Calculated properties

In experiments on FeOCl (Pmmn), the bulk modulus is 45 GPa (FeOCl type, 6 K, XRD equation of state). orthorhombic ferric oxychloride (FeOCl) [Pmmn] was studied in r²SCAN, where its bulk elastic modulus equals 32 GPa.
When NbC (Fm-3m) is measured, the bulk modulus is 300 GPa (ultrasonic). Within LAK, rock salt niobium(IV) carbide [Fm-3m] is found to have a bulk elastic modulus of 301 GPa.
cubic trichromium silicide (Cr3Si) [Pm-3n] was studied in HSEsol, where its bulk elastic modulus equals 104 GPa.
In experiments on BiB3O6 (C2), the bulk modulus is 38 GPa (high-pressure powder XRD). alpha-BiB3O6 [C2] was studied in rev-vdW-DF2, Reuss's bound, as under hydrostatic pressure, where its bulk elastic modulus equals 21 GPa.
Within optB86b-vdW, K2Hg(CN)4 [Fd-3m] is found to have a bulk elastic modulus of 18 GPa.
monoclinic LaCOB (Ca4LaO(BO3)3) [Cm] was studied in LAK, where its bulk elastic modulus equals 105 GPa.
When Be (P63/mmc) is measured, the bulk modulus is 114.3 GPa (hexagonal, single crystal, 300 K, Reuss value from single-crystal elastic constants). hexagonal beryllium (Be) [P63/mmc] was studied in GGA-PBE, where its bulk elastic modulus equals 124 GPa.
As measured, Cr2Nb (Fd-3m) has a bulk modulus of 229.4 GPa (experiment quoted from Chu et al. 1995). Within GGA-PBEsol, C15 Cr2Nb [Fd-3m] is found to have a bulk elastic modulus of 247 GPa.
kagome Bi5Ti3Cs was studied in r2SCAN+D3, where its bulk elastic modulus equals 32 GPa.
As measured, TaB2 (P6/mmm) has a bulk modulus of 336.3 GPa (AlB2-type hexagonal, powder, equation of state from high-pressure X-ray diffraction). AlB2-type TaB2 [P6/mmm] was studied in BLYP, where its bulk elastic modulus equals 278 GPa.
When Mn2BiO5 (Pbam) is measured, the bulk modulus is 138 GPa (synchrotron powder XRD in diamond anvil cell). mullite-type Mn2BiO5 was studied in r2SCAN0, where its bulk elastic modulus equals 152 GPa.
When AlNb2C (P63/mmc) is measured, the bulk modulus is 208 GPa (powder, synchrotron X-ray diffraction in diamond-anvil cell). Within LDA, 211 MAX phase AlNb2C is found to have a bulk elastic modulus of 192 GPa.
Experimentally, Ti2GeC (P63/mmc) has a bulk modulus of 211 GPa (298 K, compression). Within GGA-PBE, Ti2GeC MAX phase [P63/mmc] is found to have a bulk elastic modulus of 155 GPa.
In experiments on LaGaO3 (Pnma), the bulk modulus is 165 GPa (second-order Birch-Murnaghan fit to published V-P data). orthorhombic perovskite lanthanum gallium oxide was studied in revPBE, where its bulk elastic modulus equals 145 GPa.
When Co3O4 (Fd-3m) is measured, the bulk modulus is 190 GPa. cubic tricobalt tetraoxide was studied in MS2, where its bulk elastic modulus equals 226 GPa.
In experiments on CdCO3 (R-3c), the bulk modulus is 97 GPa. otavite (cadmium(II) carbonate) [R-3c] was studied in GGA-PBEsol, where its bulk elastic modulus equals 103 GPa.
Experiment gives CdS (P63mc) a bulk modulus of 62 GPa. Within vdW-DF3-opt2, zinc blende cadmium(II) sulfide [F-43m] is found to have a bulk elastic modulus of 58 GPa.
In the lab, PbTe (Fm-3m) shows a bulk modulus of 39 GPa (cubic, 298 K). Within optB86b-vdW, rock salt lead(II) telluride is found to have a bulk elastic modulus of 42 GPa.
In the lab, LiAlSi2O6 (C2/c) shows a bulk modulus of 145 GPa (resonant ultrasound spectroscopy). Within vdW-DF2, LiAlSi2O6 [C2/c] is found to have a bulk elastic modulus of 127 GPa.
perovskite sodium trifluoromanganate was studied in PBE+D3, where its bulk elastic modulus equals 63 GPa.
In the lab, CeO2 (Fm-3m) shows a bulk modulus of 204 GPa (fluorite, 300 K). ceria (cerium(IV) oxide) [Fm-3m] was studied in AM05, where its bulk elastic modulus equals 187 GPa.
When CoZrSb (F-43m) is measured, the bulk modulus is 135 GPa. half-Heusler CoZrSb was studied in HSEsol, where its bulk elastic modulus equals 163 GPa.
When ZrN (Fm-3m) is measured, the bulk modulus is 216 GPa (single crystal, from measured single-crystal elastic constants). Within r2SCAN0, rock salt zirconium mononitride [Fm-3m] is found to have a bulk elastic modulus of 282 GPa.
In experiments on MgS (Fm-3m), the bulk modulus is 78.9 GPa. rock salt magnesium sulphide [Fm-3m] was studied in r2SCAN+D3, where its bulk elastic modulus equals 83 GPa.